Compound; Symmetry; System; Theory; Remark; Result; lab value
orthorhombic InAl3P3N; Pmm2; -; DFT (PBEsol); -; cell volume per atom 18.3 A^3/atom; -
B5AlN4P2; R3; +1% biaxial strain in the (0001) plane; r2SCAN meta-GGA; -; conduction-band effective mass 0.72 m0; -
orthorhombic NaBa2Sr2B3N6; Fmmm; -; r2SCAN meta-GGA; -; cell volume per atom 16.4 A^3/atom; -
rhombohedral OsP6O12; R-3; -; r2SCAN+D3(BJ); -; cell volume per atom 14.1 A^3/atom; -
orthorhombic TiV2CrN4; Imma; ordered, space group Imma, 62% unlike pairs; MACE-MPA-0 (machine-learned potential); -; E_f -1.07 eV atom⁻¹; -
tetragonal La2Ru3CoGa4; P-4m2; -; PET-OMat-S (machine-learned potential); -; E_f -0.40 eV atom⁻¹; -
cubic Ni3Sb; Pm-3m; -; vdW-DF-cx; -; bulk modulus 193 GPa; -
orthorhombic barium vanadium sulfide; -; -; OFR2; -; magnetic moment 0.14 μB/atom; -
monoclinic Ca6SSe3Te2; C2/m; -; HSE06 hybrid DFT; -; "theoretical density 3.804 g/cm^3; mean NN distance 2.965 angstrom; lattice constant a 18.68 angstrom; b 4.276 angstrom; c-axis lattice parameter 8.587 angstrom; β angle of the conventional unit cell 103.3 °"; -
Al5PtCo2; I4/mmm; -; DFT (PBEsol); -; cell volume per atom 13.1 A^3/atom; -
tetragonal Co5Al; P4/mmm; -; MS-B86bl; -; cell volume per atom 11.2 A^3/atom; -
orthorhombic RuCo2IrRh2Al6; Pmm2; ordered, space group Pmm2, 33% unlike pairs; HSE06 hybrid DFT; -; computed band-gap energy 0.00 eV; -
NbMoS4; -; sheet, biaxial in-plane strain ε = +1%; r2SCAN+rVV10; -; density of electronic states g(E) within roughly 0.2 eV on either side of the Fermi level 0.419 states/eV per atom; -
tetragonal ordered In4.5Ga0.5Pb; P4/mmm; +1% equibiaxial strain in (010); BEEF-vdW; doubtful; strain-induced change in total energy 1.270 meV per atom; -
KTlO; C2/m; -0.8% uniaxial strain along [100]; r2SCAN meta-GGA; -; conduction-band effective mass 0.41 m0; -
tetragonal Np (neptunium); P4/nmm; -; DFT-LDA; -; density of electronic states g(E) within roughly 0.2 eV on either side of the Fermi level 2.162 states/eV per atom; -
tetragonal CoCu3Pt4; P4/mmm; -; DFT (PBEsol); -; "density of electronic states g(E) within roughly 0.2 eV on either side of the Fermi level 0.860 states/eV per atom; degree of spin polarisation around E_F -23.80 %; largest local spin magnetic moment μ_spin 1.934 Bohr magnetons"; -
tetragonal LaLuAl2O6; P4/mmm; -; HSE06 hybrid DFT; -; computed minimum direct band gap 4.931 eV; -
tetragonal NpPt2Ge2; I4/mmm; -; HISS; "not the ground state; doubtful: it relaxed to a cell whose proportions differ from the given one's by over 8%"; "density of electronic states g(E) within roughly 0.2 eV on either side of the Fermi level 0.437 states/eV per atom; degree of spin polarisation around E_F -12.21 %; largest local spin magnetic moment μ_spin 3.953 Bohr magnetons"; -
wurtzite beryllium oxide; P6_3mc; -1.2% axial strain in the [1-100] direction; HSE12s; -; computed band-gap energy 10.12 eV; unstrained BeO (wurtzite, P63mc): band gap = 10.6 eV
cubic TiFe4In; F-43m; -; DFT (PBEsol); doubtful; bulk modulus 178 GPa; -
IrCo3Ni; Imm2; -; r2SCAN meta-GGA; doubtful: it includes the strain energy of another functional's geometry; E_f 0.06 eV atom⁻¹; -
hexagonal MoPd5; P-62m; -; DFT (PBEsol); -; "density of electronic states g(E) within roughly 0.2 eV on either side of the Fermi level 0.983 states/eV per atom; shear modulus (VRH average) 65.36 GPa; Young's modulus (Voigt–Reuss–Hill average) 179.1 GPa; elastic stiffness constant C11 341.2 GPa; elastic stiffness constant C12 184.6 GPa; elastic stiffness constant C13 155.2 GPa"; -
chalcopyrite silver indium telluride; -; at 3 gigapascals; DFT (PBEsol); doubtful: the gap is so narrow that the bands may be inverted; hole effective mass (harmonic mean over directions) 0.067 m0; -